{"compound": "ZrInZn2 intermetallic", "space_group": "I-4m2", "method": "HISS", "lowest zone-center optical phonon frequency (negative if imaginary) [cm-1]": 38.54}
{"compound": "Heusler TiCu2Al", "method": "PET-OMat-S (machine-learned potential)", "lowest zone-center optical phonon frequency (negative if imaginary) [cm-1]": 140.4}
{"compound": "yttrium fluoroselenide", "space_group": "P63mc", "method": "LDA", "CBM effective mass [m_e]": 1.08}
{"compound": "ordered PtSe0.75S0.25", "space_group": "I-42m", "method": "r2SCAN", "calculated energy gap [eV]": 0.3}
{"compound": "strontium iron antimonide (SrFe2Sb2)", "space_group": "P-3m1", "method": "HSE06", "remark": "doubtful: it relaxed to a cell whose proportions differ from the given one's by over 8%", "lowest zone-center optical phonon frequency (negative if imaginary) [cm-1]": -216.5}
{"compound": "TaNb2 intermetallic", "space_group": "Fd-3m", "method": "HSE06", "bulk elastic modulus [GPa]": 197}
{"compound": "ZnMoN2", "space_group": "P63/mmc", "system": "+1% biaxial strain in the (0001) plane", "method": "PBEsol", "mean atomic volume [Å³/atom]": 10}
{"compound": "MgYZn2In intermetallic", "space_group": "F222", "method": "PBEsol", "mean atomic volume [Å³/atom]": 20}
{"compound": "Rb3KCu4O4", "space_group": "Imm2", "method": "HSE06", "E_f [eV per atom]": -1.0}
{"compound": "CaAgSeCl", "space_group": "R-3m", "system": "+3% biaxial strain in the (0001) plane", "method": "r²SCAN+D3(BJ)", "mean atomic volume [Å³/atom]": 24}
{"compound": "L10 NiPd", "method": "PET-OMat-S (machine-learned potential)", "E_f [eV per atom]": 0.0}
{"compound": "sodium barium lanthanum iodide (NaBaLaI6)", "space_group": "P3", "method": "PBEsol", "calculated smallest valence-to-conduction band gap at the same k-point [eV]": 2.360}
{"compound": "Cd3ZnSe3Te", "space_group": "Cm", "system": "+1.5% strain applied along the [100] axis", "method": "HSE06", "mean atomic volume [Å³/atom]": 29}
{"compound": "ScZrRuCo intermetallic", "space_group": "F-43m", "system": "with the lattice vectors of ScZrRuIr", "method": "r2SCAN", "remark": "doubtful: the cells may be in different spin or electronic states, so their differences needn't come from the stated change", "density of electronic states g(E) within roughly 0.2 eV on either side of the Fermi level [states/eV per atom]": 0.386, "average Fermi velocity [10⁵ m/s]": 5.028}
{"compound": "Mg2CdTeSe2", "space_group": "Cc", "method": "PBEsol+D3", "remark": "doubtful: it includes the strain energy of another functional's geometry", "formation energy referenced to the Cc phases of Mg2CdTe3 and Mg2CdSe3 [meV atom⁻¹]": 13.15}
{"compound": "ordered SnS0.25Se0.75", "space_group": "R-3m", "system": "-3.6% strain along [1-100], no Poisson relaxation", "method": "LC-ωPBE+SOC", "remark": "doubtful: the cells may be in different spin or electronic states, so their differences needn't come from the stated change", "calculated energy gap [eV]": 0.7, "experimental value": "unstrained SnS0.25Se0.75 (alloy, Pnma): band gap = 0.94 eV (300 K)"}
{"compound": "AuCd2AlS4", "space_group": "I-42m", "method": "r²SCAN+rVV10+SOC", "calculated energy gap [eV]": 1.1}
{"compound": "Ti3Pt4 intermetallic", "space_group": "I4/mmm", "method": "PET-MAD-S 1.6 (machine-learned potential)", "lowest zone-center optical phonon frequency (negative if imaginary) [cm-1]": 57.01}
{"compound": "Sc3Ir2Ga", "space_group": "P4/mmm", "method": "vdW-DF3-opt1", "remark": "doubtful", "density of electronic states g(E) within roughly 0.2 eV on either side of the Fermi level [states/eV per atom]": 0.384}
{"compound": "barium tin oxide (Ba3SnO)", "space_group": "Pm-3m", "system": "with the lattice vectors of Sr3SnO", "method": "HSE06", "calculated energy gap [eV]": 0.0}
{"compound": "TaCo2Al", "space_group": "Fm-3m", "system": "-2.25% biaxial strain in the (001) plane", "method": "TASK", "density of electronic states g(E) within roughly 0.2 eV on either side of the Fermi level [states/eV per atom]": 0.191, "average Fermi velocity [10⁵ m/s]": 4.969, "spin polarization around the Fermi energy [%]": 99.82, "maximum spin magnetic moment on a single atom [μB]": 1.228, "experimental value": "unstrained TaCo2Al (Fm-3m): ordered moment = 0.75 μB (for Co)"}
{"compound": "Rb2PdClF2Br", "space_group": "Amm2", "method": "TPSS", "remark": "doubtful: it includes the strain energy of another functional's geometry", "formation energy referenced to the Amm2 phases of Rb2PdF3Br and Rb2PdCl3Br [meV atom⁻¹]": 11.75}
{"compound": "CaMg5Se6", "space_group": "C2/m", "system": "at 2 GPa", "method": "vdW-DF-C09", "mean atomic volume [Å³/atom]": 21}
{"compound": "ordered ZnS0.25Se0.75", "space_group": "Cm", "method": "TASK", "calculated energy gap [eV]": 3.0}